| Formula | Space group | Case | Functional | Remark | Result | measured |
|---|---|---|---|---|---|---|
| Sn4Ge3C | P-43m, #215 | - | GGA-PBE | - | density of states within about 0.2 eV of the Fermi energy 0.098 states/eV per atom | - |
| PbSe | - | ultrathin sheet | PET-OMAD-S (machine-learned potential) | - | average two-dimensional elastic modulus E2D 44.11 N/m | - |
| Nb2ScLaO8 | C2, #5 | - | MACE-MPA-0+D3(BJ) (machine-learned potential) | - | G_VRH 49.98 GPa; E_VRH 134.2 GPa | - |
| ordered GaP0.25As0.75 | Pmm2, #25 | - | GGA-PBE | - | G_VRH 42.07 GPa; E_VRH 104.3 GPa; Poisson's ratio (Voigt–Reuss–Hill average) 0.239; empirically estimated Vickers hardness 6.353 GPa; longitudinal sound velocity vl (polycrystalline) 5.074 km s⁻¹ | - |
| PbZrSr2O6 | P4/mmm, #123 | - | MACE-MPA-0 (machine-learned potential) | - | frequency of the lowest Γ-point optical mode (negative values denote imaginary frequencies) -92.97 1/cm | - |
| Mo2LaLiO8 | I-4, #82 | P = 2 GPa | HSE06@PBE | - | calculated smallest direct gap 5.285 eV | - |
| AlCo | R-3m, #166 | - | SevenNet-0 (machine-learned potential) | - | E_f -0.3 eV atom⁻¹ | AlCo (ξ): formation enthalpy -110 kJ/mol |
| Zn5La | P6/mmm, #191 | - | PBEsol+SOC | - | density of states within about 0.2 eV of the Fermi energy 0.389 states/eV per atom | - |
| SnFeSr2O6 | P4/mmm, #123 | - | LDA | doubtful: it includes the strain energy of another functional's geometry | E_f -2.6 eV atom⁻¹ | - |
| WHfO5 | I4mm, #107 | - | rSCAN | - | calculated Eg 2.0 eV | - |
| ordered Zr0.5Ti0.5Si | Pmn21, #31 | +1% biaxial (001) strain at constant perpendicular cell length | GGA-PBE | - | mean NN distance 2.561 Å; minimum first-shell coordination distance d_min of Si 2.460 Å; maximum first-shell bond length around silicon 2.965 Å | - |
| Sn2MgO3 | P3m1, #156 | - | revTPSS | doubtful: the gap is so narrow that the bands may be inverted | effective mass of electrons 0.44 m_e | - |
| CuAgCo | Imm2, #44 | P = 3 GPa | GGA-PBEsol | - | lattice parameter a 2.625 Å; unit cell dimension b 3.548 Å; unit-cell parameter c 8.180 Å; crystallographic density Dx 10.04 g/cm³; mean NN distance 2.546 Å | - |
| TaMnPSb | P3m1, #156 | P = 2 GPa | GGA-PBEsol | - | density of states within about 0.2 eV of the Fermi energy 0.421 states/eV per atom; ⟨vF⟩ 2.989 10⁵ m/s; spin polarization near the Fermi level -27.13 %; highest spin magnetic moment among all atomic sites 1.976 Bohr magnetons | - |
| NbBiBr8 | C2/m, #12 | - | PET-OMat-S+D3(BJ) (machine-learned potential) | - | G_VRH 6.02 GPa; E_VRH 15.47 GPa; Poisson's ratio (Voigt–Reuss–Hill average) 0.286 | - |
| Ba2PCl | R-3m, #166 | (10-10) biaxial strain, ε = -1.5% | GGA-PBEsol | doubtful | static εr 17 | - |
| PtS2 | - | ultrathin sheet | PW91 | - | ionization potential (IP) 6.4 eV | - |
| ordered Nb0.5Ta0.5C | P4/mmm, #123 | - | GGA-PBEsol | - | E_f -0.7 eV atom⁻¹ | - |
| AlPtNb6 | Pm-3, #200 | - | PET-OMat-S (machine-learned potential) | - | average volume per atom 18 Å3/atom | - |
| ordered Zr0.5Ti0.5N | P4/mmm, #123 | (001) biaxial strain, ε = -2.4% | GGA-PBEsol | without LO-TO splitting | highest phonon wavenumber at q = 0 (without LO–TO splitting) 653 1/cm | - |
| ordered Zr0.25Hf0.75O2 | Pmmm, #47 | lattice parameters set to ZrTi3O8 values | GGA-PBEsol | - | calculated smallest direct gap 3.949 eV | - |
| ordered Hf0.75Zr0.25N | C2/m, #12 | -2% strain applied along the [001] axis | GGA-PBEsol | - | density of states within about 0.2 eV of the Fermi energy 0.292 states/eV per atom; strain energy 5.484 meV per atom; σ_uniaxial (tensile > 0) -7.688 GPa | - |
| Ga6NP5 | C222 | - | GFN1-xTB (tight binding) | - | average volume per atom 21 Å3/atom | - |
| cubic PtK2Br6 | - | - | GGA-PBEsol | doubtful | hole effective mass (harmonic mean over directions) 1.002 m_e | - |
| InN | - | (0001) biaxial strain, ε = +1% | r²SCAN | - | average volume per atom 16 Å3/atom | unstrained InN (P63mc): volume 15.39 Å³/atom (diffraction) |
| RuHfSr2O6 | C2/m, #12 | - | vdW-DF-C09 | - | magnetic moment per atom 0.2 μ_B/atom | - |
| GaP | - | - | HSE | - | calculated smallest direct gap 3.090 eV | smallest direct gap 2.9 eV (0 K) |
| NiPO3 | C2/m, #12 | - | rev-vdW-DF2 | - | crystallographic density Dx 4.287 g/cm³; mean NN distance 1.673 Å; lattice parameter a 4.895 Å; unit cell dimension b 8.412 Å; unit-cell parameter c 5.453 Å; lattice parameter β (conventional cell) 108.2 deg | - |
| CoTi | Pm-3m, #221 | (001) biaxial strain, ε = +0.75% | r²SCAN | - | average volume per atom 13 Å3/atom | - |
| Cd2STe | P3m1 | - | GGA-PBEsol | - | frequency of the lowest Γ-point optical mode (negative values denote imaginary frequencies) 31.65 1/cm | - |
| Nb2O5 | C2/m, #12 | - | GGA-PBE | without LO-TO splitting | highest phonon wavenumber at q = 0 (without LO–TO splitting) 930 1/cm | Nb2O5 (H, P2/m): highest zone-centre phonon 995 cm⁻¹ (298 K) |
| MnTe | P63/mmc, #194 | - | TPSS | - | ⟨vF⟩ 3.440 10⁵ m/s; highest spin magnetic moment among all atomic sites 3.856 Bohr magnetons | ordered moment 4.62 μB (for Mn, at 2 K, by neutron diffraction, on a single crystal) |